{"compound": "Al3Ga2InSb6", "space_group": "P31m", "system": "uniaxial strain ε = -3.6% along [0001]", "method": "PBE", "volume per atom [Å³/atom]": 30.2}
{"compound": "L21 InNi2Ti", "system": "(001) plane strained biaxially by +0.75%", "method": "MACE-MPA-0 (machine-learned potential)", "strain energy per atom [meV/atom]": 0.452, "mean in-plane stress (negative in compression) [GPa]": 0.690}
{"compound": "GeBi2STe3", "space_group": "R3m", "method": "LDA", "modulus of rigidity (Hill average) [GPa]": 27.36, "Hill Young's modulus E_H [GPa]": 68.15, "elastic stiffness constant C11 [GPa]": 88.66, "elastic stiffness constant C12 [GPa]": 25.39, "elastic stiffness constant C13 [GPa]": 30.37, "elastic stiffness constant C33 [GPa]": 58.07}
{"compound": "beta-MoSi2", "measured": "MoSi2 (tetragonal, I4/mmm): formation enthalpy -131.8 kJ/mol, or -0.4553 eV/atom (298 K)", "method": "optB88-vdW", "E_form [eV atom⁻¹]": -0.31}
{"compound": "4H-SiC", "space_group": "P63mc", "measured": "SiC (R3m): volume 10.35 Å³/atom (diffraction)", "method": "Vashishta (force field)", "volume per atom [Å³/atom]": 10.3}
{"compound": "RuTiO4", "space_group": "P21/c", "system": "at 5 GPa", "method": "MACE-MPA-0 (machine-learned potential)", "volume per atom [Å³/atom]": 9.8}
{"compound": "BSb", "system": "2D sheet", "method": "revPBE", "EA [eV]": 3.92}
{"compound": "PbSi4C5", "space_group": "R3m", "system": "-3.6% (0001) biaxial strain, out-of-plane dimension fixed", "method": "RPBE", "remark": "doubtful: the gap is so narrow that the bands may be crossed or inverted", "calculated E_gap [eV]": 0.07}
{"compound": "Ni5Fe", "space_group": "P-3m1", "system": "uniaxial strain ε = -2.4% along [0001]", "method": "PBE", "volume per atom [Å³/atom]": 10.9}
{"compound": "Co2LaYSi2", "space_group": "P4mm", "system": "at 6 GPa", "method": "PBE", "average DOS within approximately ±0.2 eV of the Fermi level [states/eV per atom]": 0.747}
{"compound": "AgCu3O2", "space_group": "Cmce", "system": "+2% biaxial strain in the (001) plane", "method": "r²SCAN+D3(BJ)", "electron effective mass m* [m_e]": 1.47}
{"compound": "V2TiBaO8", "space_group": "I-4m2", "method": "LDA+U", "calculated E_gap [eV]": 1.79}
{"compound": "Ga2AlP3O12", "space_group": "C2", "system": "uniaxial strain ε = +1% along [010]", "method": "PBE", "calculated minimum direct energy gap [eV]": 4.734}
{"compound": "GeSi9", "space_group": "R3m", "method": "PBE", "lattice parameter a [Å]": 3.884, "c [Å]": 47.57, "mass density [g cm⁻³]": 2.608, "average nearest-neighbor distance [Å]": 2.371}
{"compound": "GaSc4N5", "space_group": "Immm", "method": "PBEsol", "volume per atom [Å³/atom]": 10.8}
{"compound": "In2NAs", "space_group": "R3m", "system": "-2% biaxial strain in the (0001) plane", "method": "PET-OMat-S (machine-learned potential)", "lowest optical-branch frequency at the BZ center (negative for an imaginary mode) [cm^-1]": 53.05}
{"compound": "BiRuO3", "space_group": "R3m", "method": "r2SCAN", "average DOS within approximately ±0.2 eV of the Fermi level [states/eV per atom]": 0.310, "spin polarisation near the Fermi level [%]": -93.24, "maximum spin magnetic moment on a single atom [μ_B]": 0.798}
{"compound": "GaAs", "system": "2D sheet", "method": "LDA", "calculated minimum direct energy gap [eV]": 1.121}
{"compound": "AlGa2SbAs2", "space_group": "Pm", "method": "r2SCAN", "electron effective mass m* [m_e]": 0.07}
{"compound": "Al3GaAs4", "space_group": "Amm2", "system": "(100) plane strained biaxially by -1.2%", "measured": "unstrained Ga0.25Al0.75As (alloy, F-43m): smallest direct gap 2.42 eV (300 K, Schottky barrier photoresponse)", "method": "HSE06@PBE", "calculated minimum direct energy gap [eV]": 1.831}
{"compound": "Mg3P2", "space_group": "P-3m1", "measured": "Mg3P2 (Ia-3): density 2.055 g/cm³", "method": "PBEsol", "mass density [g cm⁻³]": 2.332, "average nearest-neighbor distance [Å]": 2.579, "lattice parameter a [Å]": 4.136, "c [Å]": 6.480, "P-site bond length averaged over the 7 nearest neighbours [Å]": 2.671}
{"compound": "β1-Ni3Si", "method": "LDA", "remark": "doubtful", "average DOS within approximately ±0.2 eV of the Fermi level [states/eV per atom]": 0.461}
{"compound": "NiPtFe", "space_group": "P3m1", "system": "(0001) plane strained biaxially by -1%", "method": "PW91", "average DOS within approximately ±0.2 eV of the Fermi level [states/eV per atom]": 0.893, "average Fermi velocity [10⁵ m/s]": 3.908, "spin polarisation near the Fermi level [%]": -58.49, "maximum spin magnetic moment on a single atom [μ_B]": 2.780, "strain energy per atom [meV/atom]": 3.629, "mean in-plane stress (negative in compression) [GPa]": -4.357}
{"compound": "SnCdSeTe", "space_group": "P3m1", "method": "PET-MAD-S 1.6 (machine-learned potential)", "modulus of rigidity (Hill average) [GPa]": 6.04, "Hill Young's modulus E_H [GPa]": 17.06, "elastic stiffness constant C11 [GPa]": 52.99, "elastic stiffness constant C12 [GPa]": 50.40, "elastic stiffness constant C13 [GPa]": 15.39, "elastic stiffness constant C33 [GPa]": 40.79}